Computed values

We ran GGA-PBE on GeSi5P4N4 (space group Pm) and found that its volume is 16 Å³ per atom.

We ran LDA on a slab model of the (100) surface of ordered PtGe0.5Si0.5 (~7 Å thick, indexed on the ordered crystal's axes, outermost Ge replaced by Ti) and found that its work function is 4.6 eV.

We ran WC on a neutral tin monovacancy in Hf2SnSiO8 (space group I-4m2) (cell size N_atoms = 48) and found that its net spin moment of the cell is 4 μB and its largest spin moment on one atom is 0.701 μB.

We ran LDA on the (110) surface plane of Cu-Co-Al compound CuCoAl2 (space group P4/mmm) (6.0 Å slab) and found that its surface energy is 1.9 J/m².

We ran GGA-PBE on Ba2PbAs2O8 (space group P1) (remark: doubtful: it includes the strain energy of another functional's geometry) and found that its formation energy is -1.9 eV per atom.

When selenium substituting for phosphorus (next to 3 Mn and 6 Ni) in manganese nickel phosphide (MnNiP) (space group P-62m) (dopant: Se, 11.1%) is calculated with GGA-PBEsol, the lattice constant a is 5.812 Å, the lattice constant c is 3.427 Å, the mean distance from the doped site to its 9 nearest neighbours is 2.346 Å and the change in volume per atom is 1.755 %.

We ran GGA-PBEsol on nitrogen substituting for carbon in Nb2InC MAX phase (site fraction 1/8) and found that its substitution energy is -0.9 eV.

When germanium substituting for arsenic in CuPt-ordered GaAs0.5Sb0.5 (site fraction 1/7) is calculated with LDA (remark: doubtful: it includes the strain energy of another functional's geometry), the substitution energy is 0.7 eV.

When the (100) surface of Zr2Ga (space group I4/mcm) (13.2 Å film) is calculated with r²SCAN, the density of states within about 0.2 eV of the Fermi level is 0.861 states/eV per atom.

When zirconium tungsten aluminum carbide (ZrWAlC) (space group P-6m2) is calculated with r²SCAN, the density of states within about 0.4 eV of the Fermi level is 0.497 states/eV per atom.

When the (11-20) surface of wurtzite AlN (space group P63mc) (4.7 Å film) is calculated with GGA-PBEsol, the electron affinity is 3.4 eV. Experimentally, AlN (P63mc) has an electron affinity of 1.9 eV.

When sodium substituting for magnesium in strontium magnesium fluoride (SrMgF4) (space group Cmc21) (site fraction 1/4) is calculated with GGA-PBE, the net spin moment of the cell is 0.999 μB and the largest spin moment on one atom is 0.143 μB.

We ran r²SCAN on iridium telluride (IrTe2) (space group C2/m) and found that its volume is 24 Å³ per atom. Experiment gives IrTe2 (C2) a volume of 23.77 Å³/atom (100 K, diffraction).

When barium substituting for potassium in perovskite KNiF3 (dopant: Ba, 25%) is calculated with HSE06, the largest spin moment on one atom is 1.601 μB.

We ran LDA on ordered NiSe0.5Te0.5 (space group P4mm) and found that its elastic constant C13 is 41.36 GPa, its elastic constant C33 is 93.47 GPa, its elastic constant C44 is 34.07 GPa and its Poisson's ratio (Hill average) is 0.282.

We ran HSE06@PBE on a two-dimensional crystal of lead tin oxide (PbSnO2) (space group Pmma) (number of layers: 1) and found that its ionization energy is 5.3 eV.

When a (110)-oriented zinc-blende NbN surface (13.5 Å slab) is calculated with GGA-PBE (remark: doubtful), the density of states within about 0.2 eV of the Fermi level is 0.220 states/eV per atom.

When a two-dimensional crystal of α-GeSe (number of layers: 1) is calculated with optB88-vdW, the electron affinity is 3.7 eV. When GeSe (Pnma) is measured, the electron affinity is 4.27 eV (ionisation energy less the band gap).

When the K-Tl-Bi compound KTl2Bi (space group Fm-3m) is calculated with revPBE (remark: doubtful: it includes the strain energy of another functional's geometry), the formation energy is -0.2 eV per atom.

We ran GGA-PBE on platinum gold aluminum arsenide (Pt10AuAlAs2) (space group Pmmm) and found that its volume is 16 Å³ per atom.

When HfTi2N3 (space group P-3m1) is calculated with PET-MAD-S 1.6 (machine-learned potential), the lowest optical phonon at the zone centre (negative if imaginary) is 129.7 cm⁻¹.

We ran GGA-PBE on a slab model of the (100) surface of ordered Hf0.5Zr0.5Si (~11 Å thick, indexed on the ordered crystal's axes) and found that its density of states within about 0.2 eV of the Fermi level is 0.519 states/eV per atom.

When antimony substituting for sulfur in a sheet of molybdenum sulfide (MoS2) (dopant: Sb, 7.14%) is calculated with GGA-PBEsol, the net spin moment of the cell is 1 μB and the largest spin moment on one atom is 0.116 μB.

When a (11-20)-oriented ordered HgS0.5Se0.5 surface (space group P3m1) (6.4 Å slab) is calculated with GGA-PBEsol, the electron affinity is 4.6 eV.